First-principles data

TlGe3SbTe5 (space group R3m), temperature: 300 / HSE06 hybrid DFT / HSE06 lattice thermal conductivity κ_lat in the c direction at room temperature from the phonon Boltzmann equation 0.38 W m⁻¹ K⁻¹
ZrTaC2 (space group R-3m) / r2SCAN with the coupling to phonons / γ (r2SCAN) 4.05 mJ/(mol K²)
Ga3AlO6 (space group R-3) / r2SCAN meta-GGA / highest principal lattice thermal conductivity (LTC) at room temperature from an r2SCAN phonon BTE calculation 14.32 W m⁻¹ K⁻¹
Ni6O7 (space group P-1) / r2SCAN meta-GGA / formation enthalpy -1.10 eV atom⁻¹
MgP2O6 (space group C2/c), temperature: 300 / Boltzmann equation in PET-MAD, on a structure that the potential relaxed and DFT didn't / ratio of coherences' conductivity κ_C to total lattice thermal conductivity at room temperature (Boltzmann equation, machine-learned force field) 28.65 % / 4-phonon scattering normalised by total scattering for heat-transporting modes at room temperature (phonon Boltzmann equation, MLFF) 15.4 % / phonon mean-free-path at a normalised accumulated thermal conductivity of 0.5 at room temperature (Peierls–Boltzmann equation, ML interatomic potential) 5.5 nm / lattice thermal conductivity along the a axis at room temperature from the Boltzmann transport equation with a machine learning interatomic potential 1.77 W m⁻¹ K⁻¹ / bb component of the lattice thermal conductivity tensor at room temperature (BTE with MLIP force constants) 1.85 W m⁻¹ K⁻¹ / MLIP-based BTE lattice thermal conductivity along c at room temperature 1.61 W m⁻¹ K⁻¹
Ca2CuAlSe4 (space group I-42m) / r2SCAN meta-GGA / formation enthalpy -1.31 eV atom⁻¹
stannite-type Cu2ZnSnS4, temperature: 300 / r2SCAN meta-GGA / highest principal lattice thermal conductivity (LTC) at room temperature from an r2SCAN phonon BTE calculation 9.97 W m⁻¹ K⁻¹ / κ_L (avg., isotopically pure, 300 K, r2SCAN-BTE) 9.88 W m⁻¹ K⁻¹ / Γ_4ph/Γ_total of heat-carrying phonons at room temperature (r2SCAN, BTE) 19.2 % / κ-weighted median phonon MFP (r2SCAN, BTE, 300 K) 183.0 nm / lattice thermal conductivity κ_a at room temperature from r2SCAN BTE calculations 9.97 W m⁻¹ K⁻¹ / κ_ph(300 K) parallel to b from the Peierls–Boltzmann equation at the r²SCAN level 9.97 W m⁻¹ K⁻¹; vs experimental value: thermal conductivity 3 W/(m K) (300 K, measured total conductivity of a poor electrical conductor)
SrAg2GeS4 (space group I222) / r2SCAN meta-GGA / ε(0) 13.1